Calculations on AlPt2Pd2 in I4/mmm (+1% uniaxial strain along [100]) with EAM (force field) yield an energy relative to the unstrained cell of 0.769 meV/atom and a uniaxial stress, positive in tension of 1.593 GPa.
Calculations on Ga2Al2S5Se in C2 (+0.75% biaxial strain in the (001) plane) with PBEsol yield a volume of 18.2 Å³/atom.
Calculations on InZnY2 in Imm2 with r2SCAN yield a volume of 24.8 Å³/atom.
Calculations on MnFeO3 in P21/m (at 12 GPa) with HSE06 yield a net moment of 1.40 μB/atom.
With r2SCAN, we obtain for AuRbC2 in P42/mmc a volume of 26.7 Å³/atom.
With r2SCAN, we obtain for AlGaIn5P7 in R3m (+2.4% biaxial strain in the (0001) plane, other dimensions held) a mean electron mass of 0.10 m_e.
With LAK, we obtain for CoSc2Mg2 in I4/mmm (at 8 GPa) (remark: doubtful) a density of states within about 0.2 eV of the Fermi level of 0.292 states/eV per atom.
Calculations on ScMgNO in Pbcm with PBEsol yield a mean electron mass of 0.61 m_e.
Experiment gives ZnSiO3 (phase not stated) a formation enthalpy of -1232 kJ/mol (298 K). Calculations on ZnSiO3 in R-3c with HSE06 yield an energy of formation of -2.17 eV/atom.
With PBE+U, we obtain for Al3NiCaO7 in Cmme an energy of formation of -2.72 eV/atom.
With OFR2, we obtain for Ge3Sc2Se2Te4 in R3m a density of states within about 0.4 eV of the Fermi level of 0.206 states/eV per atom.
Calculations on Ag2Cu2O3 in I41/amd with PBEsol yield a spin polarisation near the Fermi level of 6.85 %.
Calculations on Cu7LaO12 in Im-3 with r2SCAN yield a lattice constant a of 7.299 Å, a density of 6.625 g/cm³ and a mean distance to the nearest neighbour of 1.922 Å.
Calculations on Ge3PO4F3 in R3 with r2SCAN+rVV10 yield a lattice constant a of 11.27 Å, a lattice constant c of 4.495 Å, a density of 3.728 g/cm³ and a mean distance to the nearest neighbour of 1.727 Å.
Calculations on Ag2Bi2ZrO4Se2 in I4/mmm (-1.5% biaxial strain in the (001) plane) with HSE06 yield a calculated smallest direct gap of 1.853 eV and a median energy of the optical transitions of 4.959 eV.
As measured, unstrained SnFe3 (P63/mmc) has a volume of 13.98 Å³/atom (diffraction). With PBEsol, we obtain for SnFe3 in P63/mmc (+0.5% biaxial strain in the (10-10) plane) a volume of 13.3 Å³/atom.
Calculations on In2Pu in Cmmm (+1.5% biaxial strain in the (100) plane) with HSEsol (remark: not the ground state; doubtful: the result may have an error that comes from the set-up or the analysis) yield a largest spin moment on one atom of 5.020 μB.
With r2SCAN, we obtain for GaCdZnLiSe4 in I-4 (+2.25% biaxial strain in the (110) plane) a volume of 25.1 Å³/atom.
Experimentally, SiO2 (phase not stated) has a band gap of 8.8 eV. Calculations on SiO2 in I41/amd with HSE06@PBE yield a calculated band gap of 8.18 eV.
With PET-MAD-S 1.6 (machine-learned potential), we obtain for Ga2ZnY3 in I4/mmm (I4/mmm order with 56% unlike pairs) a volume of 22.7 Å³/atom.
With r2SCAN+rVV10, we obtain for Ga2Pt4CdMg in Cmmm a density of states within about 0.2 eV of the Fermi level of 0.230 states/eV per atom.
With PBEsol, we obtain for SnTi7 in I4/mmm an energy of formation of -0.11 eV/atom.
With SevenNet-l3i5 (machine-learned potential), we obtain for Al2HfZr3C2 in P-3m1 a lowest optical phonon at the zone centre (negative if imaginary) of 33.26 cm⁻¹.
Calculations on NdNiAl2 in Cmcm with PBEsol (remark: doubtful: the run may have ended in a false, metastable or unconverged electronic or spin state) yield a density of states within about 0.2 eV of the Fermi level of 2.152 states/eV per atom, a spin polarisation near the Fermi level of 72.46 % and a largest spin moment on one atom of 3.116 μB.